Simulation summary

Q: What does PBE give for triclinic Pb₂B₂O₅ (space group P-1) (remark: doubtful)?
A: The hole mass (harmonic mean over directions) is 2.388 m_e.

Task: estimate the r2SCAN result for tetragonal ZrCd₃ (space group I4/mmm).
Answer: volume 21.1 Å³ per atom
Experimentally, ZrCd3 (P4/mmm) has a volume of 20.99 Å³/atom (diffraction).

Q: What does LDA give for Hg4SeS3 (space group P-43m)?
A: The volume is 25.6 Å³ per atom.

Q: What does PET-OMAD-S (machine-learned potential) give for face-centered cubic Pt?
A: The shear modulus (Hill average) is 39.66 GPa, the Young's modulus (Hill average) is 113.3 GPa, the elastic constant C11 is 296.9 GPa, the elastic constant C12 is 246.9 GPa and the elastic constant C44 is 54.09 GPa.
Measurements on it find a shear modulus of 64 GPa (fcc), a Young's modulus of 168 GPa (293 K), a C11 of 346.7 GPa (fcc, 298 K), a C12 of 251 GPa (fcc) and a C44 of 76.5 GPa (single crystal, 300 K).

Q: What does LAK give for hexagonal Fe₃Sn (ferromagnetic (0001) planes stacked antiferromagnetically)?
A: The density of states within about 0.2 eV of the Fermi level is 0.717 states/eV per atom and the largest spin moment on one atom is 2.821 μB.
In experiments on Fe3Sn (P63/mmc), the ordered moment is 2.27 μB (single crystal, for Fe, 2 K, SQUID saturation magnetisation per Fe).

Q: What does GLLB-SC give for orthorhombic Si₂GeO₆ (space group C222)?
A: The calculated smallest direct gap is 7.843 eV.

Task: estimate the PBE result for O3-NaCoO₂.
Answer: highest zone-centre vibration of the computed cell 557.5 cm⁻¹

Q: What does WC give for tetragonal Zr₂HfO₆ (space group I4/mmm) (at p = 6 GPa)?
A: The calculated smallest direct gap is 3.640 eV.

Task: estimate the RPBE result for cubic TiGe (space group F-43m) (remark: doubtful: the cell is unstable against strain in DFT).
Answer: elastic constant C11 47.06 GPa, elastic constant C12 59.98 GPa and elastic constant C44 -9.37 GPa

Task: estimate the rVV10 result for Al3B4N7 (space group Cm) (at 2 GPa).
Answer: hole mass (harmonic mean over directions) 1.275 m_e

Task: estimate the GW (G0W0@PBE) result for cubic In₃AlN₄ (space group P-43m).
Answer: calculated band gap 1.10 eV

Q: What does PBE0@PBE give for CaPbTe2 (space group P4/mmm) (+0.8% biaxial strain in the (001) plane)?
A: The calculated smallest direct gap is 2.056 eV.

Q: What does PBEsol+SOC give for tetragonal Cd₂SSe (space group P4/mmm)?
A: The lowest optical phonon at the zone centre (negative if imaginary) is 39.72 cm⁻¹.

Task: estimate the PBE result for GeSSe (space group Cc) (remark: doubtful).
Answer: hole mass (harmonic mean over directions) 0.959 m_e

Q: What does PBEsol give for clinocervantite (SbO₂)?
A: The volume is 12.8 Å³ per atom.
In experiments on it, the volume is 12.66 Å³/atom (diffraction).

Q: What does LDA give for Cd5ZnS5Se (space group P2) (+1.5% uniaxial strain along [001])?
A: The mean electron effective mass is 0.09 electron masses.

Q: What does PBEsol give for orthorhombic K₂OsCl₄Br₂ (space group Imm2) (at p = 1.5 GPa)?
A: The volume is 24.9 Å³ per atom.

Task: estimate the LAK result for orthorhombic ZrSi₃O₈ (space group Immm) (remark: doubtful: it includes the strain energy of another functional's geometry).
Answer: formation energy -2.87 eV per atom

Q: What does PBEsol give for Hf3ZrMo8 (space group R3m) (+1.6% biaxial strain in the (0001) plane)?
A: The volume is 17.9 Å³ per atom.

Q: What does r2SCAN give for a freestanding sheet of GeS?
A: The electron affinity is 3.28 eV.

Task: estimate the LDA result for WMo (space group Cmme).
Answer: calculated band gap 0.00 eV

Q: What does r2SCAN give for cubic Zn₃P₂ (space group Pn-3m)?
A: The lattice constant a is 5.646 Å, the density is 4.761 g/cm³ and the mean distance to the nearest neighbour is 2.445 Å.
Experimentally, Zn3P2 (P42/nmc) has a density of 4.55 g/cm³ (288 to 298 K).

Task: estimate the optB88-vdW result for HfTi4Se10 (space group P-3m1) (-0.75% uniaxial strain along [1-100]).
Answer: calculated band gap 0.00 eV

Task: estimate the Tersoff (force field) result for orthorhombic GeSi₃ (space group Pmn2₁) (+3% isotropic strain within the (010) plane).
Answer: volume 21.5 Å³ per atom